Simulation summary

According to r2SCAN, NaCs<sub>6</sub>SbTe (Imm2) has a density of 2.88 g/cm³, an energy above competing phases of 66 meV/atom and a cohesive energy of 1.70 eV/atom.
According to r2SCAN+rVV10, Cr<sub>3</sub>KCsS<sub>4</sub> (P1) has a formation energy of -1.1 eV/atom.
At the r2SCAN+rVV10 level, GaNiMn<sub>2</sub> (Pmma) shows a volume of 13 Å³/atom.
According to PBE, vanadium dioxide (P2<sub>1</sub>/c) has a formation energy of -2.2 eV/atom. Measurements on VO2 (P21/c) find a formation enthalpy of -713 kJ/mol (298 K).
According to r2SCAN+rVV10, BeCN<sub>2</sub> (Cm) has a formation energy of -0.5 eV/atom.
According to r2SCAN, ScPdBe (P63/mmc) (no spin) has a density of 5.71 g/cm³, a cohesive energy of 4.51 eV/atom and a states at Fermi level of 0.66 per eV per atom.
At the r2SCAN+rVV10 level, KNb(AsO4)2 (C2/c) shows a formation energy of -2.0 eV/atom.
According to r2SCAN, 2H-TaLiS<sub>2</sub> has a shear modulus of 61.4 GPa and a Young's modulus of 150 GPa.
According to r2SCAN+U, FeClF (P42/mmc) has a formation energy of -1.9 eV/atom.
According to r2SCAN, LiRuSi (P4/nmm) has a computed band gap of 0.0 eV.
At the PBEsol+DMFT at 600 K, paramagnetic level, LaNiO3 (R-3c) (double counting: following, kelvin: 600) shows a paramagnet's gap by DMFT of 0.8 eV, a paramagnet's largest lasting local moment along one axis by DMFT of 1.6 μB and a largest instantaneous local moment along one axis by DMFT of 1.72 μB. Experimentally, LaNiO3 (R-3c) has a band gap of 0 eV (a metal, no gap).
At the HSE06 level, LiAsF<sub>4</sub> (C2) shows a computed least direct gap of 6.78 eV.